Calculated properties

crystal, symmetry, system, functional, remark, result, observed
hexagonal CuLiS, #187, -, PET-OMat-S (machine-learned potential), -, elastic modulus C44 0.79 GPa; Voigt-Reuss-Hill Poisson ratio ν_VRH 0.431, -
FeIr7, Fm-3m, -, LDA, not the ground state, spin polarization near EF 1.20 %; max. atomic spin moment ms 0.210 μ_B, -
A15 AuV3, -, (001) in-plane biaxial strain of +1.2%, OFR2, -, calculated band gap Eg 0.00 eV, "unstrained AuV3 (A15, Pm-3n): band gap 0 eV (a metal, no gap)"
trigonal Sn3S2Te4, #156, -, rVV10, without LO-TO splitting, top zone-centre optical mode 188 cm⁻¹, -
FrFeF6, R-3m, -, PBEsol, -, ΔEf -2.18 eV atom⁻¹, -
orthorhombic Ge2N2O, #36, -, HSE06, -, lattice parameter a 9.355 Å; unit-cell edge length b 5.790 Å; unit cell dimension c 5.132 Å; density ρ 4.523 g/cc; average nearest-neighbor distance 1.780 Å, "a = 9.312, b = 5.755, c = 5.105 Å (time-of-flight neutron diffraction, on the paper's own axes)"
scheelite-type calcium molybdenum oxide, #88, +1.5% strain applied along the [110] axis, PBEsol, without LO-TO splitting, top zone-centre optical mode 877 cm⁻¹, "unstrained CaMoO4 (scheelite, I41/a): highest zone-centre phonon 880 cm⁻¹ (powder, Raman)"
LaPdZnGa2, F222, -, BEEF-vdW, -, DOS within ~0.4 eV of EF 0.650 states/eV per atom, -
monoclinic TiZr2SSe5, #8, -, r2SCAN+D3(BJ), -, ΔEf -1.52 eV atom⁻¹, -
ZrNiCuSi2, I-4m2, -2.4% uniaxial strain along [100], PBEsol, -, "DOS within ~0.2 eV of EF 0.287 states/eV per atom; ΔE vs. the undeformed cell 4.792 meV atom⁻¹; uniaxial stress (+ tensile, − compressive) -4.577 GPa", -
AlB2-type ZrB2, P6/mmm, -, AM05, -, mean atomic volume 10.0 Å³ per atom, volume 10.18 Å³/atom (diffraction)
trigonal ZnHgMgSe3, #156, (11-20) in-plane biaxial strain of -3%, PET-MAD-S 1.6 (machine-learned potential), -, mean atomic volume 25.4 Å³ per atom, -
Pd2CuAl3, P4/mmm, -, HSE12s, -, mean atomic volume 13.9 Å³ per atom, -
trigonal LiRbGeF6, #149, -, SOGGA11, doubtful: it includes the strain energy of another functional's geometry, ΔEf -2.56 eV atom⁻¹, -
orthorhombic TiW2Ta, #44, -, PBEsol, -, lowest q = 0 optical phonon frequency ν_opt (minus sign if imaginary) 130.4 cm⁻¹, -
rhombohedral TaLaCa2O6, #148, -, r2SCAN, -, calculated band gap Eg 4.31 eV, -
B4PAs2Sb, R3m, "+1% biaxial strain in the (11-20) plane, other dimensions held", SevenNet-l3i5 (machine-learned potential), -, ΔE vs. the undeformed cell 2.614 meV atom⁻¹; average of the two in-plane principal stresses (tension taken as positive) 2.847 GPa, -
TaTi3Sb2P2, P3m1, -, optB86b-vdW, -, DOS within ~0.2 eV of EF 0.416 states/eV per atom, -
ScY3Ag2, P4/mmm, on the lattice of LaY3Ag2, PBEsol, doubtful, unscreened plasma frequency along c 1.692 eV, -
rhombohedral SnPb2Cd2S5, #160, -, HISS, -, calculated lowest direct band-gap energy E_dir 1.358 eV; harmonic mean of the directional hole effective masses 0.654 mₑ, -
tetragonal Al2Cu2IrPtTi2, #115, -, HSE06, -, calculated band gap Eg 0.00 eV, -
tetragonal AlNi2Hf2Sb, #122, -, HISS, -, mean atomic volume 17.7 Å³ per atom, -
rhombohedral RbCd4P2Bi, #166, -, r2SCAN+rVV10, -, mean atomic volume 27.6 Å³ per atom, -
tetragonal GaRbO2, #122, -, SCAN, doubtful: it includes the strain energy of another functional's geometry, ΔEf -2.04 eV atom⁻¹, -
tetragonal AlIn2NSb2, #119, -, HSE06, -, DOS within ~0.2 eV of EF 0.087 states/eV per atom, -
tetragonal Cu4NiPd, #123, -, HSE06, -, calculated band gap Eg 0.00 eV, -
3R-MoTe2, R3m, at 3 GPa, HSE06, -, calculated band gap Eg 1.00 eV, MoTe2 (P63/mmc): band gap 0.85 eV (ionic gate spectroscopy)
trigonal ordered Mg0.625Hg0.375S, #156, -, HSE06, -, calculated lowest direct band-gap energy E_dir 1.660 eV, -
Cu2HgSnS2Te2, C2, -, HSE06, -, ΔEf -0.32 eV atom⁻¹, -
tetragonal MoRb2I4Br2, #139, -, r2SCAN, -, mean atomic volume 38.9 Å³ per atom, -
rhombohedral Al2Bi2SrO7, #155, -, MACE-MPA-0 (machine-learned potential), without LO-TO splitting, top zone-centre optical mode 852 cm⁻¹, -
IrNiCu2, Pmm2, -, PET-OMat-S (machine-learned potential), without LO-TO splitting, top zone-centre optical mode 240 cm⁻¹, -